Calculated properties

MS0 run on rhombohedral Nb3V3CoRh (space group R3) finished: average DOS within approximately ±0.4 eV of the Fermi level = 0.950 states/eV per atom, mixing enthalpy with respect to Pm-3 Nb6CoRh and Pm-3 V6CoRh = 43.00 meV atom⁻¹
DFT (r2SCAN) run on tetragonal Sr2PdAg3Sb4 (space group P-4m2), neutral Pd vacancy defect, 40-site supercell finished: average outward displacement of the defect's nearest neighbors = 0.020 Å, max. displacement of host atoms = 0.041 Å
DFT (PBEsol) run on tetragonal HfTa2Si2 (space group P4/mbm) finished: formation energy per atom = -0.71 eV atom⁻¹
hybrid DFT (HSE06) run on tetragonal UPS (space group P4/nmm), Cl atom occupying a S lattice site, site fraction 1/8 finished: M_tot per cell = 19.41 Bohr magnetons, maximum site-projected spin moment = 2.497 Bohr magnetons
SevenNet-0 (machine-learned potential) run on orthorhombic Sr4Sn2PO7 (space group Cmm2), dopants on mutually distant sites finished: binding energy E_b of the defect pair (negative for attraction) = -0.483 eV
r2SCAN+rVV10 run on monoclinic BiSb2GaTe6 (space group Cm), neutral Sb vacancy defect (site 2 of 2), 30-site supercell finished: average DOS within approximately ±0.4 eV of the Fermi level = 0.410 states/eV per atom
DFT (r2SCAN) run on orthorhombic CrRh5 (space group Cmmm), (010) facet, 16.8 Å thick film finished: magnetic moment per atom = 0.18 Bohr magnetons per atom
hybrid DFT (HSE06) run on hexagonal FePt3 (space group P6_3/mmc) finished: average DOS within approximately ±0.2 eV of the Fermi level = 0.326 states/eV per atom, spin polarization near E_F = -41.95 %, maximum site-projected spin moment = 3.814 Bohr magnetons [experiment: FePt3 (Cu3Au type, Pm-3m): ordered moment = 3.3 μB (for Fe, atomically ordered, neutron diffraction)]
DFT (PBEsol) run on orthorhombic VPd5 (space group Cmmm), (100) facet, 5.8 Å thick film finished: surface energy = 2.09 J m⁻²
hybrid DFT (HSE06) run on monoclinic Ti3Mo5 (space group C2/m), (010) facet, 6.7 Å thick film finished: average DOS within approximately ±0.2 eV of the Fermi level = 0.838 states/eV per atom
r2SCAN+D3(BJ) run on hexagonal Sc2ZnAl3 (space group P6_3/mmc), Cu atom occupying a Zn lattice site, site fraction 1/6 finished: substitution energy E_sub = -0.08 eV
DFT (PBEsol) run on orthorhombic barium vanadium trisulfide (BaVS3) (space group C222_1) finished: average volume per atom = 20.8 Å³/atom [experiment: volume = 21.73 Å³/atom (diffraction)]
SCAN run on WVO4 (space group P-421m), Nb substituting for W, 25% Nb finished: average DOS within approximately ±0.4 eV of the Fermi level = 0.272 states/eV per atom, spin polarization near E_F = 73.46 %, maximum site-projected spin moment = 2.149 Bohr magnetons
hybrid DFT (HSE06) run on monoclinic Ti8C3N4 (space group C2/m), P atom occupying a C lattice site (site 2 of 2), site fraction 1/6 finished: average DOS within approximately ±0.4 eV of the Fermi level = 0.270 states/eV per atom
DFT (PBEsol) run on titanium digermanide (TiGe2), (0001)-oriented film, with a thickness of about 11 Å finished: lattice parameter a = 4.881 Å, lattice parameter b = 8.453 Å, average nearest-neighbour interatomic distance = 2.635 Å, z_max − z_min of the atomic positions = 9.097 Å
DFT (r2SCAN) run on Ga8PAs6Sb (space group Cm) finished: lattice parameter a = 26.41 Å, lattice parameter b = 4.033 Å, cell parameter along the c axis = 6.978 Å, β (conventional cell) = 95.01 deg
LDA (VWN) run on cubic VCo7 (space group Fm-3m), neutral Co vacancy defect (next to 10 Co and 2 V), 32-site supercell (remark: doubtful) finished: average DOS within approximately ±0.4 eV of the Fermi level = 1.349 states/eV per atom, spin polarization near E_F = -38.68 %, M_tot per cell = 31.01 Bohr magnetons, maximum site-projected spin moment = 1.691 Bohr magnetons
DFT (r2SCAN) run on tetragonal FeCo2Pt5Ni2 (space group P4/mmm), (110) facet, 3.8 Å thick film finished: average DOS within approximately ±0.2 eV of the Fermi level = 0.860 states/eV per atom, spin polarization near E_F = -62.06 %, maximum site-projected spin moment = 3.473 Bohr magnetons
SevenNet-0 (machine-learned potential) run on hexagonal Li2NbVSe4 (space group P-6m2) finished: formation energy per atom = -0.98 eV atom⁻¹
DFT (PBEsol) run on tetragonal TiRh3In2 (space group P4/mmm) finished: average DOS within approximately ±0.4 eV of the Fermi level = 0.563 states/eV per atom, isotropic shear modulus μ (Hill approximation) = 62.72 GPa, Hill-averaged Young's modulus = 168.7 GPa, c11 = 266.2 GPa, c12 = 122.1 GPa, c13 = 161.7 GPa
DFT (LDA) run on cubic LiCaCoH6 (space group F-43m), (110) facet, 9.4 Å thick film finished: E_vac − E_CBM = 3.25 eV
DFT (PBEsol) run on Cs2MnSnTe4 (space group Fddd), (001) surface, 12.7 Å film finished: maximum site-projected spin moment = 4.234 Bohr magnetons
hybrid DFT (HSE06) run on tetragonal V5Pt4Ni (space group P4/mmm) finished: calculated band gap = 0.00 eV
hybrid DFT (HSE06) run on tetragonal Co4CuGa5 (space group P4/mmm), (110) facet, 8.0 Å thick film finished: magnetic moment per atom = 0.63 Bohr magnetons per atom
MACE-MPA-0 (machine-learned potential) run on cubic LaScAgGa (space group F-43m), neutral antisite Sc on the La sublattice, 32-atom supercell, elemental reference states finished: defect formation enthalpy ΔH_f = -0.20 eV
DFT (r2SCAN) run on tetragonal CuAl4 (space group I4/mmm), Si atom occupying an Al lattice site (next to 12 Al), site fraction 1/20 finished: average DOS within approximately ±0.4 eV of the Fermi level = 0.308 states/eV per atom
HSE12 run on rhombohedral cesium dibromoiodate(I) (CsIBr2) (space group R-3m), (10-10) facet, 14.8 Å thick film finished: E_vac − E_VBM = 6.84 eV
DFT (PBEsol) run on tetragonal YZrZn2 (space group P4/mmm), (110) facet, 4.8 Å thick film finished: surface energy = 1.51 J m⁻²
MACE-MPA-0 (machine-learned potential) run on Hf3ZrO8 (space group P-42m) (remark: doubtful: the cell and its end members may not have kept one structure) finished: mixing enthalpy with respect to P4/nbm ZrO2 and P4/nbm HfO2 = -10.14 meV atom⁻¹
r2SCAN+rVV10 run on hexagonal HfRh6Si4 (space group P-6m2), Ir atom occupying a Rh lattice site (5-fold site), site fraction 1/18 finished: substitution energy E_sub = 0.26 eV
hybrid DFT (HSE06) run on tetragonal CoAl3 (space group P4_2/mnm), (100) facet, 15.5 Å thick film (remark: doubtful: it includes the strain energy of another functional's geometry) finished: surface energy = 2.12 J m⁻²
DFT (PBEsol) run on In2Al3PAs4 (space group R3m), neutral Al vacancy (next to 3 As and 1 P), 40-atom cell (remark: doubtful) finished: M_tot per cell = 1.073 Bohr magnetons